{"formula": "BaAg2SnS4", "sg": "I222, orthorhombic", "xc": "r2SCAN+rVV10, corrected for spin-orbit coupling", "formation enthalpy [eV atom⁻¹]": -0.93}
{"formula": "1T-vanadium diselenide", "sg": "P-3m1, trigonal", "xc": "r2SCAN+D4", "volume per atom [Å3/atom]": 20.8}
{"formula": "H-form phosphorus pentoxide", "experimental value": "P4O10 (amorphous): optical gap = 8.6 eV (UV absorption edge)", "xc": "r2SCANh", "theoretical band gap Eg [eV]": 7.67}
{"formula": "indium(III) bromide (InBr3)", "sg": "C2/m, monoclinic", "experimental value": "formation enthalpy = -411.1 kJ/mol (298 K)", "xc": "revTPSS", "remark": "it relaxed far from the starting structure", "formation enthalpy [eV atom⁻¹]": -0.89}
{"formula": "Ce3Ga3Ge2O10S3", "sg": "P-62c, hexagonal", "xc": "revPBE+D3", "magnetic moment [μB per atom]": 0.10}
{"formula": "NaBa4Sb3O12", "sg": "Im-3m, cubic", "xc": "PBE0", "remark": "of the electrons alone, at long wavelengths", "refr. index": 1.94, "optical anisotropy Δn": 0.000}
{"formula": "filled skutterudite LaOs4Sb12", "xc": "r2SCAN", "volume per atom [Å3/atom]": 24.2}
{"formula": "LuAg2", "sg": "I4/mmm", "xc": "r2SCANh", "formation enthalpy [eV atom⁻¹]": -0.31}
{"formula": "D024 ZrPd3", "sg": "P63/mmc", "experimental value": "volume = 15.74 Å³/atom (diffraction)", "xc": "HSE06", "volume per atom [Å3/atom]": 15.9}
{"formula": "CaMg2Bi2", "sg": "P-3m1, trigonal", "xc": "HSE06+D3", "theoretical band gap Eg [eV]": 1.13}
{"formula": "Pr2Te4O11", "sg": "C2/c, monoclinic", "xc": "HSE06", "remark": "4f levels left out", "theoretical band gap Eg [eV]": 4.76}
{"formula": "tetragonal WSi2", "sg": "I4/mmm", "experimental value": "shear modulus = 204 GPa, Young's modulus = 468 GPa, Poisson's ratio = 0.14, C11 = 442.8 GPa, C12 = 121.7 GPa, C13 = 81 GPa", "xc": "vdW-DF3-opt2", "orientation-averaged shear modulus G [GPa]": 191, "effective isotropic Young modulus Y [GPa]": 446, "orientation-averaged Poisson's ratio": 0.164, "c11 [GPa]": 425, "c12 [GPa]": 118, "c13 [GPa]": 93.6}